First-principles data

[r²SCAN] K3IrO2 (P42/mnm): net magnetic moment = 0.33 μB per atom
[r²SCAN] TiVSe2 (P-3m1): largest atomic moment = 2.35 μB, magnetisation = 0.00 T, size of the spin polarisation at Fermi level = 0.0 %, lead of parallel spins over the best other order = -123.1 meV per magnetic atom
[r²SCAN] RbAg2As (P4/nmm): volume = 29.2 Å³ per atom
[r2SCAN+U] Ba4Co2Sc2O11 (Cm): largest atomic moment = 2.93 μB, magnetisation = 0.00 T, lead of parallel spins over the best other order = -8.1 meV per magnetic atom
[HSE] CsSbO2 (C2/c): calculated least direct gap = 3.47 eV
[constrained RPA (on r2SCAN's bands without spin)] Cs2KAgF6 (Fm-3m), bands: r2scan: repulsion U in the frontier d bands by constrained RPA = 4.8 eV, Hund's coupling J in the frontier d bands by constrained RPA = 0.38 eV, ratio U/W of the frontier d bands by constrained RPA = 20.41, ratio of the cost of moving an electron between two ions to its orbitals' spread by hopping = 23.11
[r2SCAN+U] K2VBr4 (Cmmm): volume = 36.8 Å³ per atom
[r²SCAN] NiPdHg4 (P4/mmm): formation energy = -0.05 eV per atom
[r2SCAN+U] NiGaF6 (R-3): largest atomic moment = 2.25 μB, magnetisation = 0.00 T, lead of parallel spins over the best other order = -4 meV per magnetic atom
[HSEsol] Sr3AsS2 (P-62m): net magnetic moment = 0.00 μB per atom
[GGA-PBE] LuB3O6 (P21): formation energy = -2.65 eV per atom
[r²SCAN] K2O (I41/amd): net magnetic moment = 0.00 μB per atom
[r2SCAN+D4] Bi2TeSe2 (R-3m): calculated band gap = 0.19 eV [measured: Bi2TeSe2 (alloy, R-3m): band gap = 0.25 eV (ARPES at 10-80 K)]
[GGA-PBEsol] BeV2O6 (I4/mmm): density = 1.68 g/cm³
[the RPA on the volume (on PBEsol's orbitals)] Li3CuO3 (P42/mnm): volume by the RPA = 9.74 Å³ per atom
[r²SCAN] Ca2Lu2O5 (C2/m): calculated band gap = 4.20 eV
[HSE] Y2BiO3Br3 (C2/m): calculated band gap = 4.19 eV
[HSE] RbAsF6 (R-3): volume = 16.4 Å³ per atom
[r2SCAN+U] V3O4 (Imma): largest atomic moment = 1.86 μB, magnetisation = 0.28 T, size of the spin polarisation at Fermi level = 59 %, lead of parallel spins over the best other order = -34 meV per magnetic atom
[HSE] half-Heusler ErNiSb (remark: 4f levels left out): calculated least direct gap = 1.54 eV
[HSE06+D3] LaTiO2N (P212121): formation energy = -2.95 eV per atom
[r2SCAN+rVV10] KHf2Te6 (Amm2): volume = 31.0 Å³ per atom
[r2SCAN+rVV10] RbLu3O5 (R3m): net magnetic moment = 0.00 μB per atom
[r2SCAN+rVV10] Ce4C2Cl5 (Immm): net magnetic moment = 0.00 μB per atom
[PBEsol+DMFT at 600 K with a fixed double counting, paramagnetic] Mn2VAl (Fm-3m), double counting: fixed, kelvin: 600: paramagnet's gap by DMFT = 0.0 eV, mass enhancement by DMFT = 2.9, electronic heat capacity coefficient γ by DMFT, per formula unit = 38.0 mJ/(mol K²), paramagnet's largest lasting local moment along one axis by DMFT = 1.5 μB, largest instantaneous local moment along one axis by DMFT = 2.49 μB
[r²SCAN] Mn3Bi2Sb (P63/mmc): largest atomic moment = 4.09 μB, magnetisation = 0.97 T, size of the spin polarisation at Fermi level = 18 %, lead of parallel spins over the best other order = 24 meV per magnetic atom
[r²SCAN] Tm5CuHg2 (I4/mcm): density = 11.02 g/cm³, energy above competing phases = 90 meV/atom, states at Fermi level = 1.00 per eV per atom
[r²SCAN] RbNb2MoRe3Te6 (Pm): net magnetic moment = 0.00 μB per atom
[r²SCAN] CrBe3 (P63/mmc): formation energy = 0.01 eV per atom
[r²SCAN] Hf9Ta3Re2 (P63/mmc): volume = 20.6 Å³ per atom
[r2SCAN+rVV10] C3H4SeS (P-1): density = 2.08 g/cm³, energy above competing phases = 298 meV/atom, cohesive energy = 4.10 eV/atom
[r²SCAN] K3P7S19 (P1): formation energy = -0.48 eV per atom